{"formula": "Hf2PdPt", "sg": "Amm2", "xc": "r2SCAN", "volume [Å³ per atom]": 19}
{"formula": "V5Ru6Si", "sg": "P2/m", "xc": "r2SCAN", "volume [Å³ per atom]": 13}
{"formula": "YAgSe2", "sg": "R-3m", "xc": "r2SCAN+rVV10", "volume [Å³ per atom]": 30}
{"formula": "WCoNi4", "sg": "C2/m", "xc": "r2SCAN", "volume [Å³ per atom]": 11}
{"formula": "ordered LiBr0.5Cl0.5", "sg": "P3m1", "xc": "r2SCAN", "volume [Å³ per atom]": 23}
{"formula": "CsCrVCl6", "sg": "P312", "xc": "r2SCAN+U+rVV10", "volume [Å³ per atom]": 29}
{"formula": "Na3NiCo3O8", "sg": "R-3m", "xc": "r2SCAN+U", "volume [Å³ per atom]": 10}
{"formula": "Lu3PtAl3Si2", "sg": "P-62m", "xc": "r2SCAN", "volume [Å³ per atom]": 18}
{"formula": "NbFeRh6", "sg": "P4/mmm", "xc": "r2SCAN", "volume [Å³ per atom]": 14}
{"formula": "Ti2Au2In", "sg": "P4/mbm", "xc": "r2SCAN", "volume [Å³ per atom]": 18}
{"formula": "Cu3Al14Se24", "sg": "Cm", "xc": "r2SCAN", "volume [Å³ per atom]": 21}
{"formula": "Ni2Pt6Ga", "sg": "C2/m", "xc": "r2SCAN", "volume [Å³ per atom]": 14}
{"formula": "K2PtP2", "sg": "Cmcm", "xc": "r2SCAN+rVV10", "volume [Å³ per atom]": 26}
{"formula": "HfTiMoAu", "sg": "P4mm", "xc": "r2SCAN", "volume [Å³ per atom]": 18}
{"formula": "CaLa4N4", "sg": "I4/m", "xc": "r2SCAN", "volume [Å³ per atom]": 20}
{"formula": "ScZnSi", "sg": "Pnma", "xc": "r2SCAN", "volume [Å³ per atom]": 16}
{"formula": "Cu4OF6", "sg": "P42/nmc", "xc": "r2SCAN+U", "volume [Å³ per atom]": 11}
{"formula": "NbW2", "sg": "Fmmm", "xc": "r2SCAN", "volume [Å³ per atom]": 16}
{"formula": "KGaCl4", "sg": "Pnma", "measured": "KGaCl4 (P21/c): volume 29.23 Å³/atom (297 K, diffraction)", "xc": "r2SCAN+rVV10", "volume [Å³ per atom]": 28}
{"formula": "C6H8FNO2", "sg": "P41", "measured": "volume 8.45 Å³/atom (150 K, diffraction)", "xc": "r2SCAN+rVV10", "volume [Å³ per atom]": 8}
{"formula": "BaAg4In2Al", "sg": "R-3m", "xc": "r2SCAN", "volume [Å³ per atom]": 23}
{"formula": "Fe4Ni15Sb", "sg": "P4/mmm", "xc": "r2SCAN", "volume [Å³ per atom]": 11}
{"formula": "Pb2V3O9", "sg": "Cc", "measured": "Pb2V3O9 (P1): volume 13.55 Å³/atom (293 K, diffraction)", "xc": "r2SCAN+U", "volume [Å³ per atom]": 14}
{"formula": "CsYCrCl6", "sg": "C2", "xc": "r2SCAN+U+rVV10", "volume [Å³ per atom]": 33}
{"formula": "CuPtO2", "sg": "Pmna", "xc": "r2SCAN+U", "volume [Å³ per atom]": 12}
{"formula": "Sr2Ir2GaSi", "sg": "P4mm", "xc": "r2SCAN", "volume [Å³ per atom]": 23}
{"formula": "Ca2ZnSn", "sg": "Amm2", "xc": "r2SCAN", "volume [Å³ per atom]": 29}
{"formula": "CsKBaCdBi2", "sg": "Pmc21", "xc": "r2SCAN+rVV10", "volume [Å³ per atom]": 41}
{"formula": "BaRhPuO6", "sg": "P-31c", "xc": "r2SCAN", "volume [Å³ per atom]": 16}
{"formula": "Ba4FeIr2O10", "sg": "Cmc21", "xc": "r2SCAN+U", "volume [Å³ per atom]": 15}
{"formula": "Pd2Br6Cl", "sg": "C2/c", "xc": "r2SCAN+rVV10", "volume [Å³ per atom]": 28}
{"formula": "KNa2CrF6", "sg": "P21/c", "xc": "r2SCAN+U", "volume [Å³ per atom]": 14}